Computed values

According to rev-vdW-DF2, OPb (P6₃mc, hexagonal) has a mean atomic volume of 21.5 A^3/atom. As measured, OPb (P4/nmm) has a volume of 19.65 Å³/atom (30 K, diffraction).
At the DFT-r2SCAN level, K2TeO2F4 (I4/m) (on the lattice of Rb2TeO2F4) shows an elastic constant C33 of 28.92 GPa, an elastic constant C44 of 7.61 GPa, a Poisson's ratio (Voigt–Reuss–Hill average) of 0.180, a speed of sound (longitudinal, polycrystalline) of 2.409 km s⁻¹, a transverse sound velocity vt of the polycrystalline aggregate of 1.504 km s⁻¹ and an elastic Debye temperature θD of 185.2 K.